First-principles data

| Crystal | Symmetry | System | expt. | Method | Computed VBM–CBM gap [eV] |
|---|---|---|---|---|---|
| β-NaFeO2-type ZnGeN₂ | - | - | band gap = 3.42 eV (powder) | GW (G₀W₀@r2SCAN) | 3.29 |
| ZnGe2O5 | C2/c | - | - | DFT (r2SCAN) | 2.56 |
| calcium magnesium sulfide (Ca₂MgS₃) | Immm | (100)-oriented surface, 11.6 Å film | - | r2SCAN+D3(BJ) | 2.31 |
| CaTi2N3 | Immm | (100) surface, 9.9 Å film | - | DFT (r2SCAN) | 0.00 |